First-principles data

We ran PBEsol on a Pt substitutional on Ni in orthorhombic Al3Cu2Ir2Ni (Cmm2) (1/4 substitution) and found that its electronic density of states near the Fermi level (within about 0.4 eV) is 0.480 states/eV per atom.

We ran HSE06 on FeCo2Ga (Fm-3m) and found that its net spin moment is 1.35 Bohr magnetons per atom. When it is measured, the saturation moment per atom is 1.292 μB.